First-principles data

compound & symmetry & system & theory & atomic volume [Å3/atom] & lab value \\
\hline
GeIF3 & Cmc21 & at 3 GPa & LDA & 17.3 & - \\
FeSCl & #12 & - & rev-vdW-DF2 & 17.4 & - \\
scandium titanium bismuth phosphide ScTi3Bi2P2 & #164 & ordered P3m1 structure with 2% unlike-atom pairs & GGA-PBEsol & 19.1 & - \\
Nb-W-Fe compound Nb3WFe2 & #123 & alternating spin-up and spin-down (110) planes & GGA-PBEsol & 14.8 & - \\
Ca-Pt-Zn compound Ca2Pt2Zn & #71 & - & HSE & 21.2 & - \\
LuSbO4 & I41/amd & - & SCAN & 14.0 & - \\
Ta-Co compound TaCo2 & #227 & under uniaxial strain of -3% in the [111] direction & EAM (force field) & 12.9 & unstrained TaCo2 (Fd-3m): volume 12.59 Å³/atom (diffraction) \\
platinum niobium selenide PtNb2Se6 & #12 & (010) in-plane biaxial strain of -0.8% & rev-vdW-DF2 & 21.7 & - \\
Pt-Ni-Cu compound Pt4NiCu5 & #123 & (001) in-plane biaxial strain of -1% & r²SCAN & 13.0 & - \\
titanium ruthenium silicide TiRuSi & #62 & (001) in-plane biaxial strain of -1.5% & HSE & 14.1 & unstrained TiRuSi (Ima2): volume 14.16 Å³/atom (diffraction) \\
barium zinc arsenide BaZn2As2 & #164 & (0001) in-plane biaxial strain of +2% & r2SCAN-L & 24.7 & unstrained BaZn2As2 (Pnma): volume 23.19 Å³/atom (diffraction) \\
Mo3Se5Te & #8 & - & rev-vdW-DF2 & 21.4 & - \\
ordered SnS1.5Se0.5 & #12 & (001) in-plane biaxial strain of +1% & r2SCAN+D3(BJ) & 24.5 & - \\
C6H6IP & P21/m & - & rVV10 & 13.1 & - \\
SiBi4Te7 & #164 & under 4 GPa pressure & GFN1-xTB (tight binding) & 27.0 & - \\
PtAs2O2 & #166 & - & vdW-DF3-opt2 & 16.4 & - \\